Sn [Imma]; WC; cell volume per atom 26.8 Å3/atom [experiment: Sn (I41/amd): volume = 27.06 Å³/atom (298 K, diffraction)]
Ca2RuMnO6 [P21/c]; r²SCAN; net spin moment 0.10 μB per atom
MgCoO2 [Pmn21], +1% biaxial strain in the (010) plane; GGA-PBEsol; lattice parameter a 3.262 Å; b 5.541 Å; c-axis length 5.159 Å; theoretical density 4.105 g cm⁻³; ⟨dNN⟩ 1.957 Å; shortest center-to-vertex distance in the O coordination polyhedron 1.951 Å
Ti2BiAlO6 [P4/mmm]; BLYP (remark: doubtful: it includes the strain energy of another functional's geometry); formation enthalpy -2.19 eV per atom
HfS2 [P63/mmc]; DFT-LDA (remark: doubtful); mean density of states in a window of roughly ±0.2 eV centred on EF 0.143 states/eV per atom
Pb3C2Ge [I-4m2]; PET-MAD-S 1.6 (machine-learned potential); wavenumber of the lowest-lying optical phonon at the Brillouin zone centre (negative if imaginary) 42.62 cm-1
ordered Sn0.5Si0.5O2 [P2], -1.6% biaxial strain in the (100) plane; rigid-ion Morse (force field); cell volume per atom 14.4 Å3/atom
MoS2 [P21/m]; rev-vdW-DF2; cell volume per atom 18.1 Å3/atom [experiment: MoS2 (R3m): volume = 17.73 Å³/atom (diffraction)]
RuCoPdSi6 [Imm2]; GGA-PBEsol; formation enthalpy -0.40 eV per atom
α-LiGaO2 [R-3m], -1% uniaxial strain along [0001]; GGA-PBEsol; average strain perpendicular to the loading direction 0.108 %
K2TaNbO6 [P4mm]; GGA-PBEsol; cell volume per atom 12.7 Å3/atom
Ti2Ag [I4/mmm], on the lattice of Zr2Ag; r²SCAN (remark: doubtful); mean density of states in a window of roughly ±0.2 eV centred on EF 0.606 states/eV per atom
HfTaC2 [P4/mmm], on the lattice of VTaC2; GGA-PBEsol; ⟨dNN⟩ 2.152 Å; average Hf-site bond length (6 nearest neighbors) 2.158 Å
Li2BiPF12 [P-1]; GGA-PBEsol; B0 22 GPa
CdCoBr4, isolated sheet, +2% biaxial strain in its plane; r²SCAN; ionization potential (IP) 6.99 eV
Al2AsP [P-4m2], +3% uniaxial strain along [001]; PBE+D3(BJ); εs 10.8
Mo7CrN8 [Pmm2], +2.4% biaxial strain in the (001) plane, other dimensions held; GGA-PBEsol (remark: doubtful); energy relative to the unstrained structure 30.48 meV atom⁻¹
ordered BaZr0.5Ti0.5O3 [Fm-3m], +0.5% uniaxial strain along [110]; GGA-PBEsol (remark: without LO-TO splitting); highest-frequency Γ mode without LO–TO splitting 776 cm-1
ordered Li0.5K0.5Br [P4/mmm]; PET-OMAD-S (machine-learned potential) (remark: without LO-TO splitting); highest-frequency Γ mode without LO–TO splitting 306 cm-1
Fe3Co3Si2 [R3m], -0.5% biaxial strain in the (0001) plane; DFT-LDA; cell volume per atom 10.3 Å3/atom
Gd2Ru3Fe3Si4 [P2/m]; GGA-PBEsol (remark: doubtful); average Gd-site bond length (20 nearest neighbors) 3.214 Å
Ge3Si3N8 [C2]; PBE0@PBE; computed minimum direct band gap 5.076 eV
CrFeGe [P-62m]; GGA-PBEsol; formation enthalpy 0.01 eV per atom
LaIr3 [R-3m], at 12 GPa; GGA-PBE; mean density of states in a window of roughly ±0.4 eV centred on EF 0.841 states/eV per atom